DFT results

VTaC₂(112̄0) [R3̄m], slab thickness = 7.7 Å | PBE | mean nearest-neighbour distance 2.059 angstrom | film thickness t from the outermost nuclear positions 6.199 angstrom | closest atom–atom distance 1.944 angstrom
WMoAl₁₀ [P312], substitutional Sn impurity at the Al site (site 5 of 5), 1 in every 30 substituted | PET-OMat-S (machine-learned potential) | energy of substitution 1.20 eV
MnPd₄Zn(010) [P2₁/m], slab thickness = 8.3 Å | LDA (remark: not the ground state) | net magnetization 0.79 μ_B/atom
VMoNi₄ [C2/m] | PBE | volume 11.9 Å3/atom
GaInAsBi(112̄0) [R3m], slab thickness = 8.9 Å | PBE | E_vac − E_VBM 4.43 eV
MgAu, (110) slab, around 9 angstroms thick, outermost magnesium swapped out for cadmium | PBE | DOS near EF (about ±0.2 eV) 0.333 states/eV per atom
WMo₃Se₈ [Pmm2] | PBE+D3(BJ) | cell parameter a 3.279 angstrom | lattice parameter b 12.74 angstrom | lattice parameter c 5.680 angstrom
InAlSb₂(110) [I4̄2d], slab thickness = 4.5 Å | PBEsol | electron affinity 3.79 eV
WMoGe₂Si₂ [P4mm] | PBEsol | DOS near EF (about ±0.4 eV) 0.190 states/eV per atom
HfZr₂TiN₄ [P2/m] | r2SCAN | formation energy per atom -1.90 eV atom⁻¹
silver indium ditelluride(112̄0) [R3m], slab thickness = 9.3 Å | PBE | electron affinity 4.44 eV
BN [P-6m2], sheet, 3 layers | PBEsol | electron affinity 1.52 eV [measured: BN (cubic, F-43m): electron affinity -0.3 eV]
In₂GaSeS₃ [P3m1], isolated sheet, 1L | r²SCAN+rVV10 (remark: doubtful) | work function 3.81 eV
zinc-blende SiGe [F4̄3m] | HSEsol | computed bandgap energy 1.12 eV [measured: Si0.5Ge0.5 (alloy, amorphous): optical gap 1.45 eV (film, hydrogenated a-Si,Ge:H, about 50 at.% Ge, glow discharge, Tauc plot)]
galena (lead sulphide) [Fm3̄m] | PBEsol | volume 25.7 Å3/atom [measured: volume 25.86 Å³/atom (120 K, diffraction)]
CuAl2-type chromium diantimonide(101), slab thickness = 10.8 Å | CHGNet 0.3.0 (machine-learned potential) | surface energy 0.16 J m⁻²
CdI2-type titanium(IV) telluride, isolated sheet, 1L | r²SCAN+D3(BJ) | work function 4.92 eV [measured: TiTe2 (1T-CdI2 type, P-3m1): work function 5.5 eV ((001) face, very-low-energy electron diffraction)]
BiSb₅Te₉ [Cm], isolated sheet, number of layers: 2 | PBE+D3(BJ) | computed bandgap energy 0.41 eV
TaNb₂N₃ [P6̄m2], neutral Ta vacancy defect, relative to the pure elements, supercell of 24 atoms | PBE | ΔEf 3.61 eV
Li2Sn5 [P4/mbm], In substituting for Li, 1 in 8 | PBEsol (remark: doubtful) | DOS near EF (about ±0.4 eV) 0.379 states/eV per atom
gallia [P1̄], neutral O vacancy defect (site 2 of 3), Ga-rich environment, 30 atoms per supercell | PET-OMat-S (machine-learned potential) | ΔEf 1.50 eV
Ga₂NP [R3m] | PBEsol | DOS near EF (about ±0.2 eV) 0.080 states/eV per atom
BiSb3Se6, sheet | LDA | electron affinity 5.30 eV
rock-salt hafnium(III) nitride(001), slab thickness = 4.5 Å | r2SCAN | DOS near EF (about ±0.2 eV) 0.470 states/eV per atom